Calculated properties

* Sn3SSe2Te3 (#156): LDA (remark: doubtful: it includes the strain energy of another functional's geometry) formation energy -0.18 eV/atom
* Cd4S3Se (#6): PBEsol mean atomic volume 25.6 Å3/atom
* NbMo3Se6Te2 (#156), at 2 GPa: TM electronic DOS in a window of about ±0.4 eV centered on the Fermi energy 0.289 states/eV per atom
* C26H10N4Se4 (#2): HSE06+D3(BJ) calculated E_g^dir 0.841 eV
* LiSe (P63/mmc): HSE06 calculated E_g^dir 1.185 eV
* MgSc2Ge2 (#127): optPBE-vdW formation energy -0.70 eV/atom
* LaNiO6Br (#149), spins up-up-down: PBEsol+SOC maximum local spin moment 1.536 μB, maximum on-site orbital magnetic moment (absolute value) 0.100 μB, energy relative to the FM-initialized state -25.38 meV per Ni atom
* C5N4 (#161), at 1 GPa: PBEsol+D3(BJ) calculated E_g^dir 5.281 eV
* MgSc2SiSe6 (R-3): r2SCAN bulk modulus 53 GPa
* V3Cr4 (R-3), at 5 GPa: MACE-MPA-0 (machine-learned potential) mean atomic volume 12.1 Å3/atom
* MgPt2 (Pnma): PET-OMat-S (machine-learned potential) bulk modulus 158 GPa
* TiAg2Pt (P4/mmm): PET-OMat-S (machine-learned potential) mean atomic volume 16.9 Å3/atom
* Mn2Hg5Ga (#55): PBEsol (remark: not the ground state; doubtful: the cells may differ in a second way, such as a distortion that only some of them made, so their differences needn't come from the stated change) electronic DOS in a window of about ±0.4 eV centered on the Fermi energy 0.585 states/eV per atom, maximum local spin moment 3.455 μB
* ZrS2, 2D slab: r2SCAN CBM effective mass 0.53 m_0
* MgPd6Ga (P4/mmm): MACE-MPA-0 (machine-learned potential) lowest zone-center optical phonon frequency (negative if imaginary) 78.18 cm-1
* KCd2Hg2As3 (R-3m): PBEsol electronic DOS in a window of about ±0.2 eV centered on the Fermi energy 0.061 states/eV per atom
* Sc4Ni3In (#166), on the lattice of Sc4Pd3In: PBEsol+DMFT calculated electronic band gap 0.00 eV
* V3C (#59): PET-OMAD-S (machine-learned potential) lowest zone-center optical phonon frequency (negative if imaginary) 128.4 cm-1
* diamond cubic Si (Fd-3m): PBEsol mean atomic volume 20.1 Å3/atom [measured: volume 20.02 Å³/atom (diffraction)]
* C7H9NO6S (P-1), at 1 GPa: LMBJ calculated electronic band gap 3.67 eV
* C10H9ClN2O (#2): CAM-B3LYP calculated electronic band gap 6.99 eV
* SnPb4S3Se2 (#139): PBE0 calculated electronic band gap 0.83 eV
* CI5NS2 (P-1): HSE06+D3 calculated electronic band gap 2.48 eV
* Zr4GaB (#124), on the lattice of Ta4GaB: r2SCAN average nearest-neighbor distance ⟨d_NN⟩ 2.496 Å, mean distance between the zirconium site and the 2 closest atoms 2.496 Å
* Cu2SiSe4 (#121): PBEsol mean atomic volume 21.2 Å3/atom
* CaC2-II: PBEsol energy relative to the I4/mmm phase -5.13 meV atom⁻¹
* Ce2PdIn8 (#123): PET-OMat-S (machine-learned potential) mean atomic volume 25.1 Å3/atom
* Ba2Fe2OSe2Br2 (#139): HSE06 maximum local spin moment 3.626 μB
* rhombohedral perovskite LaAlO3, +1.2% shear strain between [1-100] and [11-20]: HSE06 average nearest-neighbor distance ⟨d_NN⟩ 2.013 Å, d_min(La–first shell) 2.464 Å, maximum distance from La to its first-shell neighbors 2.921 Å
* Cu2AlInO4 (#166): optB88-vdW (remark: doubtful: it includes the strain energy of another functional's geometry) formation energy -1.68 eV/atom
* Pt5CuSi (#123): r2SCAN elastic constant C33 298.6 GPa, elastic constant C44 79.32 GPa, Poisson's ratio ν_H in the Hill approximation 0.351, longitudinal wave velocity of the polycrystalline aggregate 4.438 km/s, polycrystalline transverse sound velocity 2.128 km/s, Debye temperature derived from elastic moduli 289.1 K
* Zr4B3C (#221): PET-OMAD-S (machine-learned potential) longitudinal wave velocity of the polycrystalline aggregate 7.036 km/s, polycrystalline transverse sound velocity 4.060 km/s, Debye temperature derived from elastic moduli 558.4 K